Simulation summary

- Li<sub>3</sub>AsSSe<sub>3</sub> [Cm, monoclinic]: HSE12 (remark: doubtful: a label or description may not fit the structure that was computed) calculated VBM–CBM gap 2.88 eV
- strontium zinc oxide [R-3m, rhombohedral], (10-10)-plane biaxial strain: -1%: hybrid DFT (HSE06) calculated VBM–CBM gap 3.82 eV [experiment: SrZnO2 (Pnma): band gap 3.95 eV (nanostructure, optical absorption edge)]